Calculated properties

Calculations on Bi5Ga3In2 [I-4m2, No. 119] (+1.6% biaxial strain in the (100) plane) with r2SCAN meta-GGA yield a lattice constant c of 33.14 Å, a density of 6.980 g/cm³, a mean distance to the nearest neighbour of 2.812 Å, a shortest distance from Ga to its first shell of neighbours of 2.779 Å, a longest distance from Ga to its first shell of neighbours of 2.805 Å and a strain normal to the (100) plane of -1.202 %.
Calculations on Cu2Ga3NiZr3 [P-62m, No. 189] with PET-OMat-S (machine-learned potential) yield a lowest optical phonon at the zone centre (negative if imaginary) of 125.1 cm⁻¹.
Calculations on Cl3F [Cmc2_1, No. 36] with DFT-LDA yield a volume of 20.1 Å³/atom.
When BP (F-43m) is measured, the smallest direct gap is 4.25 eV (film, photo- and electroreflectance). With HSE06 hybrid DFT, we obtain for wurtzite BP (-1% biaxial strain in the (0001) plane) a calculated smallest direct gap of 3.730 eV.
With r2SCAN meta-GGA, we obtain for O6Pb2TiZr [Pm, No. 6] (remark: doubtful: the cell and its end members may not have kept one structure) an energy of mixing from PbTiO3 and PbZrO3 in the P21/m structure of 41.80 meV/atom.
Calculations on Pb4S2SeTe [C2/m, No. 12] with PET-OMat-S (machine-learned potential) yield a shear modulus (Hill average) of 21.83 GPa, a Young's modulus (Hill average) of 56.74 GPa, a Poisson's ratio (Hill average) of 0.299, a longitudinal speed of sound in a polycrystal of 3.152 km/s, a transverse speed of sound in a polycrystal of 1.687 km/s and an elastic Debye temperature of 181.1 K.
Calculations on Cu4Ti3 [I4/mmm, No. 139] (-1% biaxial strain in the (001) plane) with r2SCAN meta-GGA yield a strain normal to the (001) plane of 1.088 %.
With HSE06 hybrid DFT, we obtain for rhombohedral KNbO3 [R3m] (-1% biaxial strain in the (0001) plane) a calculated band gap of 3.45 eV.
With DFT-LDA, we obtain for Na3Ag2AuCl6 [C2/m] a mean electron effective mass of 0.52 m_e.
With r2SCAN meta-GGA, we obtain for La2TiNbGe2 [P-4m2] (+1% biaxial strain in the (001) plane) a lowest optical phonon at the zone centre (negative if imaginary) of 77.07 cm⁻¹.
With PET-MAD-S 1.6+D3(BJ) (machine-learned potential), we obtain for Ag3NbSe4 [P-43m, No. 215] a formation energy of -0.43 eV/atom.
With r2SCAN meta-GGA, we obtain for InTi2 [P6_3/mmc, No. 194] a density of states within about 0.2 eV of the Fermi level of 1.190 states/eV per atom, a Drude plasma energy (mean over directions) of 3.260 eV, a Drude plasma energy (in the basal plane) of 2.489 eV, a Drude plasma energy (along c) of 4.415 eV, a resistivity times mean free path, ρλ (mean over directions) of 11.64 10⁻¹⁶ Ω m² and a resistivity times mean free path, ρλ (in the basal plane) of 17.75 10⁻¹⁶ Ω m².